AlB2-type scandium diboride (P6/mmm, no. 191), at 12 GPa
functional: AM05
near-Fermi-level density of states (DOS, window half-width ≈ 0.2 eV): 0.302 states/eV per atom
Fermi velocity averaged over the Fermi surface: 6.180 10⁵ m/s

GePbCSn (P-4m2, no. 115)
functional: DFT-PBE
remark: doubtful
near-Fermi-level density of states (DOS, window half-width ≈ 0.2 eV): 0.213 states/eV per atom

body-centered cubic molybdenum
functional: BLYP
near-Fermi-level density of states (DOS, window half-width ≈ 0.2 eV): 0.691 states/eV per atom
Fermi velocity averaged over the Fermi surface: 7.425 10⁵ m/s
GH: 98.40 GPa
polycrystalline Young's modulus (Hill): 259.0 GPa
elastic stiffness coefficient c11: 410.0 GPa
elastic stiffness coefficient c12: 146.8 GPa
observed: shear modulus = 125 GPa (polycrystal, 293 K), Young's modulus = 324 GPa (wire), C11 = 440.8 GPa (bcc, single crystal, 298 K), C12 = 158 GPa (single crystal, 300 K)

ordered Hf0.25Ti0.75Si0.5Ge0.5 (Pm, no. 6), -1.5% biaxial strain in the (001) plane
functional: DFT-PBE
near-Fermi-level density of states (DOS, window half-width ≈ 0.2 eV): 0.328 states/eV per atom

TaGeSi (Fdd2), +1.5% uniaxial strain along [100], other dimensions held
functional: DFT-r2SCAN
near-Fermi-level density of states (DOS, window half-width ≈ 0.2 eV): 0.262 states/eV per atom
strain energy: 3.888 meV atom⁻¹
uniaxial stress (tension positive): 5.412 GPa

PtIrGeSi (P4mm, no. 99)
functional: PW91
near-Fermi-level density of states (DOS, window half-width ≈ 0.2 eV): 0.380 states/eV per atom
Fermi velocity averaged over the Fermi surface: 5.279 10⁵ m/s

ordered Sn0.5Ge0.5 (I-4m2, no. 119)
functional: DFT-PBEsol
near-Fermi-level density of states (DOS, window half-width ≈ 0.2 eV): 0.456 states/eV per atom

TlInBi2 (P4/mmm)
functional: DFT (LDA)
near-Fermi-level density of states (DOS, window half-width ≈ 0.2 eV): 0.502 states/eV per atom
Fermi velocity averaged over the Fermi surface: 9.328 10⁵ m/s

Pt4SiGe3 (Pm), +3% biaxial strain in the (001) plane
functional: optB88-vdW
near-Fermi-level density of states (DOS, window half-width ≈ 0.2 eV): 0.284 states/eV per atom
strain energy: 16.53 meV atom⁻¹
mean biaxial stress (tension positive): 4.921 GPa

ordered W0.5Mo0.5N (P-3m1, no. 164)
functional: DFT-r2SCAN
near-Fermi-level density of states (DOS, window half-width ≈ 0.2 eV): 0.417 states/eV per atom
Fermi velocity averaged over the Fermi surface: 7.661 10⁵ m/s

CoCu2Al6 (I4/mmm), at 3 GPa
functional: rev-vdW-DF2
near-Fermi-level density of states (DOS, window half-width ≈ 0.2 eV): 0.401 states/eV per atom

PbWS2Se2 (P2/m), -0.8% uniaxial strain along [001]
functional: rev-vdW-DF2
remark: doubtful
near-Fermi-level density of states (DOS, window half-width ≈ 0.2 eV): 0.335 states/eV per atom

Pb2TiTaO6 (P4/mmm), +0.8% uniaxial strain along [110]
functional: DFT-PBEsol
near-Fermi-level density of states (DOS, window half-width ≈ 0.2 eV): 0.291 states/eV per atom
strain energy: 0.246 meV atom⁻¹
uniaxial stress (tension positive): 1.060 GPa

TiFeO3 (Cmcm, no. 63)
functional: DFT-PBEsol
near-Fermi-level density of states (DOS, window half-width ≈ 0.2 eV): 0.415 states/eV per atom
spin polarization around the Fermi energy: -99.32 %
maximum atom-resolved spin moment: 3.445 μB
energy relative to the R-3 phase: 131.9 meV atom⁻¹
observed: TiFeO3 (ilmenite, R-3): ordered moment = 4 μB (for Fe)

NbRuCoAl (P4mm, no. 99)
functional: DFT-PBEsol
near-Fermi-level density of states (DOS, window half-width ≈ 0.2 eV): 0.715 states/eV per atom
Fermi velocity averaged over the Fermi surface: 2.923 10⁵ m/s

ordered PdGe0.25Si0.75 (R3, no. 146)
functional: DFT-PBE
near-Fermi-level density of states (DOS, window half-width ≈ 0.2 eV): 0.295 states/eV per atom

NbMoN2 (P-3m1, no. 164), at 15 GPa
functional: DFT (LDA)
near-Fermi-level density of states (DOS, window half-width ≈ 0.2 eV): 0.384 states/eV per atom
Fermi velocity averaged over the Fermi surface: 6.231 10⁵ m/s

TiTaAl6 (Cmmm)
functional: DFT-PBEsol
near-Fermi-level density of states (DOS, window half-width ≈ 0.2 eV): 0.293 states/eV per atom

Hf3Cu4Ge2 (P-62m, no. 189)
functional: LAK
near-Fermi-level density of states (DOS, window half-width ≈ 0.2 eV): 0.296 states/eV per atom

FeCoPtNi (P4mm, no. 99)
functional: DFT-r2SCAN
near-Fermi-level density of states (DOS, window half-width ≈ 0.2 eV): 0.803 states/eV per atom
Fermi velocity averaged over the Fermi surface: 3.021 10⁵ m/s
spin polarization around the Fermi energy: -68.31 %
maximum atom-resolved spin moment: 3.056 μB

TaSi4C5 (Imm2, no. 44)
functional: DFT-PBEsol
near-Fermi-level density of states (DOS, window half-width ≈ 0.2 eV): 0.189 states/eV per atom

Li4CaMgSi2 (R3m, no. 160)
functional: DFT-r2SCAN
near-Fermi-level density of states (DOS, window half-width ≈ 0.2 eV): 0.095 states/eV per atom

AgSn (R-3m, no. 166)
functional: DFT-PBEsol
near-Fermi-level density of states (DOS, window half-width ≈ 0.2 eV): 0.330 states/eV per atom
energy relative to the P3m1 phase: -48.33 meV atom⁻¹

HfZrTiN3 (P3m1, no. 156), on the lattice of HfZrVN3
functional: SCAN
near-Fermi-level density of states (DOS, window half-width ≈ 0.2 eV): 0.313 states/eV per atom

rhombohedral vanadium(III) oxide
functional: DFT (LDA)
remark: doubtful
near-Fermi-level density of states (DOS, window half-width ≈ 0.2 eV): 0.398 states/eV per atom
spin polarization around the Fermi energy: 19.62 %

FeB (Pnma)
functional: WC
near-Fermi-level density of states (DOS, window half-width ≈ 0.2 eV): 0.751 states/eV per atom
spin polarization around the Fermi energy: -69.98 %
maximum atom-resolved spin moment: 1.261 μB
observed: ordered moment = 1.1 μB (for Fe, 4 K, magnetisation)

RuNi2Pb (Fm-3m, no. 225)
functional: DFT-PBEsol
near-Fermi-level density of states (DOS, window half-width ≈ 0.2 eV): 1.382 states/eV per atom
Fermi velocity averaged over the Fermi surface: 1.601 10⁵ m/s

LaMnFeGe2 (I-4m2), +3% uniaxial strain along [110]
functional: DFT-PBE
remark: doubtful
near-Fermi-level density of states (DOS, window half-width ≈ 0.2 eV): 0.790 states/eV per atom
spin polarization around the Fermi energy: 20.92 %
maximum atom-resolved spin moment: 2.944 μB
strain energy: 5.007 meV atom⁻¹
uniaxial stress (tension positive): 2.542 GPa

aluminum phosphide (P6_3/mmc, no. 194)
functional: DFT-PBE
near-Fermi-level density of states (DOS, window half-width ≈ 0.2 eV): 0.149 states/eV per atom

Ba2Sb (I4/mmm, no. 139), +3.6% shear strain between [110] and [001]
functional: r2SCAN+rVV10
near-Fermi-level density of states (DOS, window half-width ≈ 0.2 eV): 0.475 states/eV per atom

TlSr2AsCl2 (P-6m2, no. 187)
functional: revPBE
near-Fermi-level density of states (DOS, window half-width ≈ 0.2 eV): 0.654 states/eV per atom

YGe3 (Cmcm), -3% biaxial strain in the (001) plane
functional: DFT-PBEsol
near-Fermi-level density of states (DOS, window half-width ≈ 0.2 eV): 0.302 states/eV per atom
strain energy: 17.09 meV atom⁻¹
mean biaxial stress (tension positive): -4.808 GPa